wurtzite zinc(II) sulfide, -4.5% axial strain in the [11̄00] direction; r²SCAN; atomic volume 19.2 A^3/atom [experiment: unstrained ZnS (P63mc): volume = 19.81 Å³/atom (diffraction)]